DFT results

Ta3Co2Ga6 [Pmmn] was studied in PBE, where its unit-cell parameter a equals 5.176 Å, its b equals 8.362 Å and its length of lattice vector c equals 7.589 Å. In3P2As [Cm] (-2% (001) biaxial strain) was studied in PBEsol, where its unit-cell parameter a equals 17.93 Å, its b equals 4.126 Å, its length of lattice vector c equals 8.540 Å, its density ρ equals 5.195 g/cm3, its mean NN distance equals 2.538 Å and its shortest center-to-vertex distance in the P coordination polyhedron equals 2.520 Å. FeMnNi [Fmm2] was studied in PBE, where its unit-cell parameter a equals 3.496 Å, its b equals 3.574 Å, its length of lattice vector c equals 10.61 Å, its density ρ equals 8.489 g/cm3, its mean NN distance equals 2.469 Å and its shortest center-to-vertex distance in the Fe coordination polyhedron equals 2.454 Å. TiMo2 [Fmmm] (ε_[010] = +1%, uniaxial) was studied in PBE, where its unit-cell parameter a equals 3.145 Å, its b equals 4.615 Å, its length of lattice vector c equals 13.21 Å, its density ρ equals 8.304 g/cm3, its mean NN distance equals 2.686 Å and its shortest center-to-vertex distance in the Ti coordination polyhedron equals 2.727 Å. alpha-titanium nitride bromide [Pmmn] (ε_[001] = -4.5%, uniaxial) was studied in PBE+D3(BJ), where its unit-cell parameter a equals 3.356 Å, its b equals 3.942 Å, its length of lattice vector c equals 7.893 Å, its density ρ equals 4.510 g/cm3, its mean NN distance equals 2.198 Å and its shortest center-to-vertex distance in the N coordination polyhedron equals 2.004 Å. Experiment gives TiNBr (Pmmn) a = 3.349, b = 3.927 Å (quoted experiment, on the paper's own axes). Pb2ZrTiO6 [P4/mmm] was studied in PBEsol, where its unit-cell parameter a equals 4.048 Å, its length of lattice vector c equals 8.020 Å, its density ρ equals 8.205 g/cm3, its mean NN distance equals 2.140 Å and its minimum nearest-neighbour distance for Pb equals 2.775 Å. Within r²SCAN, Ba3ZrTi2O9 [Amm2] (-1% (001) biaxial strain) is found to have a unit-cell parameter a of 4.039 Å, a b of 5.690 Å, a length of lattice vector c of 17.34 Å, a density ρ of 6.189 g/cm3, a mean NN distance of 2.139 Å and a shortest center-to-vertex distance in the Ti coordination polyhedron of 1.904 Å. Within PBEsol, YSc3Al3N7 [R3m] (+1.2% (0001) biaxial strain) is found to have a unit-cell parameter a of 3.128 Å, a length of lattice vector c of 52.50 Å, a density ρ of 4.511 g/cm3, a mean NN distance of 2.174 Å, a shortest center-to-vertex distance in the Al coordination polyhedron of 2.119 Å and a largest Al–ligand distance in the first coordination shell of 2.145 Å. Ta3NbV2N6 [P321] was studied in PBEsol, where its unit-cell parameter a equals 5.102 Å, its length of lattice vector c equals 5.614 Å, its density ρ equals 10.78 g/cm3, its mean NN distance equals 2.047 Å, its shortest center-to-vertex distance in the V coordination polyhedron equals 2.096 Å and its largest V–ligand distance in the first coordination shell equals 2.108 Å. Within PBE, Hf4Mn7Si6 [Im-3m] is found to have a unit-cell parameter a of 7.870 Å. Within PBE, Hg4S2SeTe [P3m1] is found to have a unit-cell parameter a of 4.403 Å, a length of lattice vector c of 28.93 Å, a density ρ of 7.338 g/cm3, a mean NN distance of 2.654 Å, a shortest center-to-vertex distance in the S coordination polyhedron of 2.578 Å and a largest S–ligand distance in the first coordination shell of 2.659 Å. Within PBEsol, Sb2O4Se [C2/m] (at p = 6 GPa) is found to have a unit-cell parameter a of 8.916 Å and a density ρ of 4.546 g/cm3. Within PBE, Tb2Fe12P7 [P-6] is found to have a unit-cell parameter a of 8.958 Å and a length of lattice vector c of 3.647 Å. PbAl2SnO6 [R32] (at p = 7.5 GPa) was studied in PBEsol, where its unit-cell parameter a equals 5.234 Å, its length of lattice vector c equals 12.89 Å, its density ρ equals 7.748 g/cm3, its mean NN distance equals 1.952 Å and its mean distance d_avg of the 12 nearest atoms from the Pb site equals 2.653 Å. Within PBE, Zr3NiSi3 [C2/m] is found to have a unit-cell parameter a of 9.889 Å, a b of 3.861 Å, a length of lattice vector c of 12.97 Å and an angle β between the conventional lattice vectors a and c of 110.1 deg. Within LDA, Ti3Pt2CuAl6 [Imm2] (+1% (010) biaxial strain) is found to have a unit-cell parameter a of 3.880 Å, a b of 3.868 Å, a length of lattice vector c of 23.50 Å, a density ρ of 7.148 g/cm3, a mean NN distance of 2.664 Å and a shortest center-to-vertex distance in the Pt coordination polyhedron of 2.594 Å. Within PBE, Fe7Ga5BSi2 [Pmma] is found to have a unit-cell parameter a of 11.09 Å, a b of 2.752 Å and a length of lattice vector c of 11.46 Å. Within PBEsol, zincblende boron monophosphide (ε_[111] = -3%, uniaxial) is found to have a unit-cell parameter a of 4.486 Å, a density ρ of 3.076 g/cm3, a mean NN distance of 1.918 Å, a shortest center-to-vertex distance in the P coordination polyhedron of 1.918 Å, a largest P–ligand distance in the first coordination shell of 1.951 Å and an average transverse strain of 0.317 %. Measurements on unstrained BP (sphalerite, F-43m) find a = 4.538 Å (298 K, low-temperature form). Measurements on unstrained BP (zincblende, F-43m) find a density of 2.94 g/cm³. Within PBEsol, AuSn8Sb [C222] (-0.75% (010) biaxial strain) is found to have a unit-cell parameter a of 6.371 Å, a b of 12.13 Å, a length of lattice vector c of 6.832 Å, a density ρ of 7.978 g/cm3 and a mean NN distance of 2.903 Å. LiBeSb [P63mc] was studied in PBEsol, where its unit-cell parameter a equals 4.139 Å, its length of lattice vector c equals 6.701 Å, its density ρ equals 4.601 g/cm3 and its mean NN distance equals 2.538 Å. In the lab, it shows a = 4.15, c = 6.74 Å (experimental value quoted from the ICSD). Within PBE, MgZn3O4 [P3m1] (ε_[0001] = -1%, uniaxial) is found to have a unit-cell parameter a of 3.303 Å, a length of lattice vector c of 10.41 Å, a density ρ of 4.800 g/cm3, a mean NN distance of 1.997 Å, a shortest center-to-vertex distance in the O coordination polyhedron of 1.985 Å and a largest O–ligand distance in the first coordination shell of 2.015 Å. Within PBE, Ga2Al3P3As2 [R3m] (+1.5% (0001) biaxial strain) is found to have a unit-cell parameter a of 4.018 Å, a length of lattice vector c of 48.16 Å, a density ρ of 3.427 g/cm3, a mean NN distance of 2.417 Å, a shortest center-to-vertex distance in the Ga coordination polyhedron of 2.392 Å and a largest Ga–ligand distance in the first coordination shell of 2.489 Å. CrTiCN [Cm] (at 3 GPa) was studied in PBEsol, where its unit-cell parameter a equals 5.044 Å, its b equals 2.982 Å, its length of lattice vector c equals 5.025 Å, its density ρ equals 5.886 g/cm3, its mean NN distance equals 2.045 Å and its shortest center-to-vertex distance in the C coordination polyhedron equals 2.014 Å. Within PBEsol, Sc2InGa3N6 [Pm] (+1.5% (010) biaxial strain) is found to have a unit-cell parameter a of 5.445 Å, a b of 3.088 Å, a length of lattice vector c of 7.705 Å, a density ρ of 6.382 g/cm3, a mean NN distance of 2.154 Å and a shortest center-to-vertex distance in the Sc coordination polyhedron of 2.194 Å. fluorite MgF2 [Fm-3m] was studied in PBE, where its unit-cell parameter a equals 4.985 Å, its density ρ equals 3.341 g/cm3, its mean NN distance equals 2.158 Å, its shortest center-to-vertex distance in the F coordination polyhedron equals 2.158 Å and its largest F–ligand distance in the first coordination shell equals 2.158 Å. Experiment gives MgF2 (P42/mnm) a density of 3.18 g/cm³ (Irtran 1). Within LDA, PdAuSn8 [C222] is found to have a unit-cell parameter a of 6.404 Å, a b of 11.44 Å, a length of lattice vector c of 6.439 Å, a density ρ of 8.822 g/cm3, a mean NN distance of 2.773 Å and a shortest center-to-vertex distance in the Pd coordination polyhedron of 2.763 Å. Within PBEsol, Ni6CuAl [P4/mmm] is found to have a unit-cell parameter a of 3.502 Å, a length of lattice vector c of 7.013 Å, a density ρ of 8.548 g/cm3 and a mean NN distance of 2.470 Å. Pb2ZnS2Te [I4mm] (at 6 GPa) was studied in PBE, where its unit-cell parameter a equals 3.919 Å, its length of lattice vector c equals 20.12 Å, its density ρ equals 7.219 g/cm3, its mean NN distance equals 2.661 Å, its shortest center-to-vertex distance in the S coordination polyhedron equals 2.293 Å and its largest S–ligand distance in the first coordination shell equals 2.908 Å. Within PBEsol, MgZn5S4Te2 [P3m1] (+3% (0001) biaxial strain) is found to have a unit-cell parameter a of 4.089 Å, a length of lattice vector c of 19.52 Å, a density ρ of 4.317 g/cm3, a mean NN distance of 2.408 Å, a shortest center-to-vertex distance in the Te coordination polyhedron of 2.580 Å and a largest Te–ligand distance in the first coordination shell of 2.776 Å. Within PBE, CdCo5O6 [P3m1] (at p = 8 GPa) is found to have a unit-cell parameter a of 3.185 Å, a length of lattice vector c of 16.04 Å, a density ρ of 5.926 g/cm3 and a mean NN distance of 1.944 Å. HfTi7Si8 [Pmmm] (ε_[010] = +0.8%, uniaxial) was studied in PBEsol, where its unit-cell parameter a equals 3.631 Å, its b equals 7.675 Å, its length of lattice vector c equals 8.328 Å, its density ρ equals 5.283 g/cm3, its mean NN distance equals 2.631 Å and its shortest center-to-vertex distance in the Si coordination polyhedron equals 2.594 Å. Within PBE+U, Tl2Mn2O3 [P43212] is found to have a unit-cell parameter a of 6.617 Å and a length of lattice vector c of 11.18 Å.